| compound | symmetry | system | theory | remark | result | measured |
|---|---|---|---|---|---|---|
| monoclinic Cd<sub>3</sub>Zn<sub>3</sub>STe<sub>5</sub> | #8 | (001) in-plane biaxial strain of -1.5%, no out-of-plane cell relaxation | GLLB-SC | - | conduction-band effective mass 0.12 mₑ | - |
| tetragonal CuNi<sub>3</sub>Al<sub>4</sub> | #123 | - | AM05 | doubtful: it includes the strain energy of another functional's geometry | ΔH<sub>f</sub> -0.55 eV atom⁻¹ | - |
| alpha-Mg<sub>3</sub>Sb<sub>2</sub> | - | (0001) in-plane biaxial strain of -2.25%, no out-of-plane cell relaxation | MACE-MPA-0+D3(BJ) (machine-learned potential) | - | lowest zone-center optical phonon frequency (negative if imaginary) 75.25 cm⁻¹ | - |
| orthorhombic La<sub>2</sub>ScAl<sub>3</sub>O<sub>9</sub> | #65 | at the lattice parameters of La<sub>2</sub>YAl<sub>3</sub>O<sub>9</sub> | DFT (PBE) | - | hole conductivity effective mass (directional harmonic mean) 0.855 mₑ | - |
| orthorhombic BaNiOSe | #63 | - | DFT (PBEsol) | - | mean atomic volume 19.3 Å³ per atom | - |
| Mg3CdZn2O6 | Cm | +1.2% biaxial strain in the (001) plane | HSE06@PBE | - | computed band gap E<sub>g</sub> 3.15 eV | - |
| tetragonal BaTiO3 | P4mm | +1% uniaxial strain along [100] | rigid-ion Morse (force field) | doubtful | strain energy 0.513 meV per atom; uniaxial stress (+ tensile, − compressive) 1.268 GPa | - |
| TaMo3N4 | R-3m | at 6 GPa | DFT (PBE) | - | mean atomic volume 10.2 Å³ per atom | - |
| rhombohedral AlAg | #166 | - | revPBE | - | bulk resistivity × MFP, basal plane 7.074 10⁻¹⁶ Ω m²; ρ<sub>0λ</sub> along c 12.22 10⁻¹⁶ Ω m² | - |
| cubic ZrO<sub>2</sub> | #225 | - | GW (G₀W₀@PBE) | - | computed band gap E<sub>g</sub> 4.77 eV | band gap 5.8 eV (cubic fluorite, indirect) |
| trigonal ordered ZnS<sub>0.5</sub>Se<sub>0.5</sub> | #156 | - | PBE+D3(BJ) | - | computed min. direct gap 1.675 eV | - |
| tetragonal CoFePt<sub>2</sub> | #123 | - | PET-OMat-S (machine-learned potential) | not the ground state | ΔH<sub>f</sub> -0.19 eV atom⁻¹ | - |
| tetragonal BiTaO<sub>4</sub> | #88 | - | DFT (PBE) | - | ΔH<sub>f</sub> -2.18 eV atom⁻¹ | - |
| trigonal In<sub>2</sub>AlP<sub>2</sub>As | #156 | - | PBEsol+D3(BJ) | - | computed band gap E<sub>g</sub> 0.54 eV | - |
| monoclinic Ga<sub>2</sub>AlN<sub>3</sub> | #8 | (100) in-plane biaxial strain of -4.5%, no out-of-plane cell relaxation | HSE06@PBE | - | computed min. direct gap 4.288 eV | Ga2AlN3 (alloy, P63mc): band gap 4.09 eV (film, photoluminescence peak) |
| beta-quartz SiO<sub>2</sub> | - | -2.4% isotropic strain within the (11-20) plane | non-SCC DFTB (tight binding) | - | mean atomic volume 12.7 Å³ per atom | unstrained SiO2 (P6222): volume 13.23 Å³/atom (diffraction) |